- Sc2GaN3 [Immm], (010) surface, 6.7 Å film: r²SCAN E_vac − E_CBM 2.79 eV
- NaAsF₆ (sodium hexafluoroarsenate) [#225], (001)-oriented surface, 12.1 Å thick: HSE06 E_vac − E_CBM 3.98 eV
- CdSe₂O₅ (001) [#15], 13.1 Å thick: PBEsol E_vac − E_CBM 3.51 eV
- Al₃As₂Sb (010) [#44], 6.2 Å thick: HSEsol E_vac − E_CBM 5.10 eV
- α-GeSe [Pnma], sheet, 2 layers: HSE06@PBE E_vac − E_CBM 3.32 eV [experiment: GeSe (Pnma): electron affinity 4.27 eV (ionisation energy less the band gap)]
- SnGeO₄ (010) [#65], 10.0 Å thick: PBE E_vac − E_CBM 6.35 eV
- Mg₄SiGe (112̄0) [#166], 4.5 Å thick: PBE E_vac − E_CBM 3.32 eV
- AlInNSb (112̄0) [#160], 7.7 Å thick: LDA E_vac − E_CBM 4.66 eV
- YN (yttrium mononitride), (001)-oriented slab, with a thickness of about 15 Å: PBEsol E_vac − E_CBM 3.20 eV
- zinc blende cuprous iodide (110), 10.6 Å thick: r2SCAN+D3(BJ) E_vac − E_CBM 2.76 eV [experiment: CuI (F-43m): electron affinity 2.1 eV]
- Zn₃STe₂ (112̄0) [#156], 6.2 Å thick: PBEsol E_vac − E_CBM 3.74 eV
- Zn₂SSe (112̄0) [#160], 7.8 Å thick: LDA E_vac − E_CBM 4.01 eV